DFT results

At the PBEsol level, orthorhombic LuLaO3 (ε_biax = +1% in the (001) plane) (remark: without LO-TO splitting) shows a highest optical phonon frequency at Γ of 614 cm⁻¹.
According to PBEsol, CuScMgTe3 (space group No. 11) (remark: without LO-TO splitting) has a highest optical phonon frequency at Γ of 238 cm⁻¹.
At the PET-OMAD-S (machine-learned potential) level, phi-In2Ag (space group No. 140) (remark: without LO-TO splitting) shows a highest optical phonon frequency at Γ of 179 cm⁻¹.
At the r2SCAN level, KCdSbCl6 (space group P312) (remark: without LO-TO splitting) shows a highest optical phonon frequency at Γ of 248 cm⁻¹.
According to PET-MAD-S 1.6+D3(BJ) (machine-learned potential), ordered KNa0.5Li0.5S0.5Se0.5 (space group No. 25) (remark: without LO-TO splitting) has a highest optical phonon frequency at Γ of 307 cm⁻¹.
At the PET-OMat-S (machine-learned potential) level, Ge3Si11 (space group R3m) (+0.8% uniaxial strain along [1-100]) (remark: without LO-TO splitting) shows a highest optical phonon frequency at Γ of 489 cm⁻¹.
At the PET-OMat-S+D3(BJ) (machine-learned potential) level, ordered In0.5Ga0.5Se (space group No. 156) (shear strain of +3% between the [11-20] and [0001] directions) (remark: without LO-TO splitting) shows a highest optical phonon frequency at Γ of 261 cm⁻¹.
At the r2SCAN level, Y2Se2Te (space group No. 164) (remark: without LO-TO splitting) shows a highest optical phonon frequency at Γ of 199 cm⁻¹.
According to rVV10, CdAgI3 (space group No. 12) (remark: without LO-TO splitting) has a highest optical phonon frequency at Γ of 142 cm⁻¹.
At the r2SCAN level, InAg3Sr2 (space group No. 8) (at 1 GPa) (remark: without LO-TO splitting) shows a highest optical phonon frequency at Γ of 146 cm⁻¹.
According to PBEsol, Ru2SrO6 (space group No. 162) (remark: without LO-TO splitting) has a highest optical phonon frequency at Γ of 653 cm⁻¹. In the lab, it shows a highest zone-centre phonon of 632.5 cm⁻¹ (layered hexagonal, Ru honeycomb, powder, 300 K, polarized Raman).
According to PBEsol, Al3Pt2 (space group No. 164) (remark: without LO-TO splitting) has a highest optical phonon frequency at Γ of 356 cm⁻¹.
According to r2SCAN, KO3Cl phase II (remark: without LO-TO splitting) has a highest optical phonon frequency at Γ of 913 cm⁻¹. Experiment gives KO3Cl (P21/m) a highest zone-centre phonon of 982 cm⁻¹ (Raman).
At the MACE-MPA-0 (machine-learned potential) level, ordered InP0.8Sb0.2 (space group No. 44) (ε_biax = -2.4% in the (100) plane) (remark: without LO-TO splitting) shows a highest optical phonon frequency at Γ of 337 cm⁻¹.
According to HSE12+SOC, L12 Ir3V (remark: without LO-TO splitting) has a highest optical phonon frequency at Γ of 199 cm⁻¹.
According to r2SCAN, SnCdAu2S4 (space group No. 121) (remark: without LO-TO splitting) has a highest optical phonon frequency at Γ of 316 cm⁻¹.
According to HISS, La3Cs3S3Te2Se (space group No. 8) (remark: without LO-TO splitting) has a highest optical phonon frequency at Γ of 215 cm⁻¹.
At the PBEsol level, ZrHf3CN3 (space group No. 123) (remark: without LO-TO splitting) shows a highest optical phonon frequency at Γ of 593 cm⁻¹.
At the HSE06 level, PtV (space group No. 123) (uniaxial [001] strain of +1%) (remark: without LO-TO splitting) shows a highest optical phonon frequency at Γ of 232 cm⁻¹.
According to HSE06, InAuAg2 (space group No. 123) (remark: without LO-TO splitting) has a highest optical phonon frequency at Γ of 143 cm⁻¹.
At the PBEsol level, ordered Cd0.25Mg0.75S0.5Te0.5 (space group No. 6) (ε_biax = -1.5% in the (001) plane) (remark: without LO-TO splitting) shows a highest optical phonon frequency at Γ of 350 cm⁻¹.
According to PET-OMAD-S (machine-learned potential), NiCaC2 (space group No. 38) (remark: without LO-TO splitting) has a highest optical phonon frequency at Γ of 1484 cm⁻¹.
According to r2SCAN, In4AsBi3 (space group No. 215) (remark: without LO-TO splitting) has a highest optical phonon frequency at Γ of 182 cm⁻¹.
According to PBEsol, FeSr2O2F2 (space group No. 139) (uniaxial [110] strain of -3.6%) (remark: doubtful; without LO-TO splitting) has a highest optical phonon frequency at Γ of 551 cm⁻¹.
According to r2SCAN, Sr2Cu2HgO2Se2 (space group I4/mmm) (remark: without LO-TO splitting) has a highest optical phonon frequency at Γ of 584 cm⁻¹.
At the PET-OMat-S (machine-learned potential) level, Sc2TeS (space group R3m) (-2% biaxial strain in the (11-20) plane) (remark: without LO-TO splitting) shows a highest optical phonon frequency at Γ of 349 cm⁻¹.
At the HSE06 level, GaY3O (space group No. 221) (remark: without LO-TO splitting) shows a highest optical phonon frequency at Γ of 431 cm⁻¹.
At the PBEsol level, ordered RbNaSe0.5Te0.5 (space group No. 99) (remark: without LO-TO splitting) shows a highest optical phonon frequency at Γ of 187 cm⁻¹.
At the r2SCAN level, InBNP (space group No. 160) (at 10 GPa) (remark: without LO-TO splitting) shows a highest optical phonon frequency at Γ of 997 cm⁻¹.
At the PBEsol level, ordered Mg0.5Zn0.25Cd0.25Te (space group No. 6) (remark: without LO-TO splitting) shows a highest optical phonon frequency at Γ of 260 cm⁻¹.
At the HSE06 level, Hg5Cu (space group P4/mmm) (remark: without LO-TO splitting) shows a highest optical phonon frequency at Γ of 118 cm⁻¹.
According to MACE-MPA-0 (machine-learned potential), C54 TiSi2 (space group Fddd) (+2.4% uniaxial strain along [100]) (remark: without LO-TO splitting) has a highest optical phonon frequency at Γ of 357 cm⁻¹.